Formula  Symmetry  Case  Functional  Remark  Result  expt.
orthorhombic lanthanum yttriate (001) surface  -  5.8 Å thick layer  GGA-PBEsol  -  electron affinity 2.16 eV  -
RuIr₂Co₉  P6̄m2, hexagonal  -  MACE-MPA-0 (machine-learned potential)  -  bulk modulus K 231 GPa  -
TiVO₄  Pnc2, orthorhombic  -  GGA-PBEsol  -  D(E) averaged from about 0.4 eV below to about 0.4 eV above EF 0.419 states/eV per atom; spin polarisation near the Fermi level 91.12 %; largest single-site spin moment (m_max) 0.785 μB  -
MgPbSnSe₃ (112̄0) surface  P3m1, trigonal  8.3 Å thick layer  GGA-PBEsol  -  calculated energy gap 1.13 eV  -
Ba₂Sr₂SeTe₃  Cmmm, orthorhombic  -  LDA  doubtful: it includes the strain energy of another functional's geometry  mixing enthalpy with respect to Cmmm Ba₄SeTe₃ and Cmmm Sr₄SeTe₃ 16.20 meV/atom  -
Rb₆BiAsS₈  P4̄3m, cubic  -  WC  doubtful: it includes the strain energy of another functional's geometry  mixing enthalpy with respect to I4̄3m Rb₃BiS₄ and I4̄3m Rb₃AsS₄ 1.811 meV/atom  -
mcbirneyite (copper(II) orthovanadate)  -  W_V center, substitution level 1/4  HSE  doubtful  calculated largest Eg near the Fermi energy 0.590 eV  undoped Cu3V2O8 (P-1): band gap = 2.18 eV (powder, diffuse reflectance)
Cu₂BiInSe₄  I4̄2m, tetragonal  Cu_In (q = 0) center, 32-atom supercell, referenced to the pure elements  r²SCAN+SOC  doubtful: it includes the strain energy of another functional's geometry  energy of formation 1.45 eV  -
AgGa₂Al₅  C2/m, monoclinic  V_Ga (q = 0) center, 32-atom supercell, referenced to the pure elements  MS0  doubtful: it includes the strain energy of another functional's geometry  energy of formation 0.55 eV  -
C54 titanium disilicide  -  Ge_Si center, substitution level 1/24  HSE  -  D(E) averaged from about 0.4 eV below to about 0.4 eV above EF 0.291 states/eV per atom  -
NaLiCuF₆ (112̄0) surface  P312, trigonal  7.5 Å thick layer  GGA-PBEsol  doubtful: this method may have relaxed the cell to another structure than the given one  work function Φ 8.48 eV  -
Zr₆NiGe₂  P6̄2m, hexagonal  -  r²SCAN  -  formation energy from the elements -0.61 eV per atom  -
TiCoGe  Pnma, orthorhombic  Al_Ge center, substitution level 1/8  LDA  doubtful: it includes the strain energy of another functional's geometry  substitutional energy 0.81 eV  -
ScZr₉In₂  P4/mmm, tetragonal  Sn_In center, substitution level 1/4  GGA-PBEsol  -  substitutional energy -0.56 eV  -
ScBiSe₃ (010) surface  P2₁/m, monoclinic  5.9 Å thick layer  HSE  -  calculated energy gap 1.38 eV  -
CaScSb (001) surface  I4/mmm, tetragonal  16.0 Å thick layer  r²SCAN  -  work function Φ 1.87 eV  -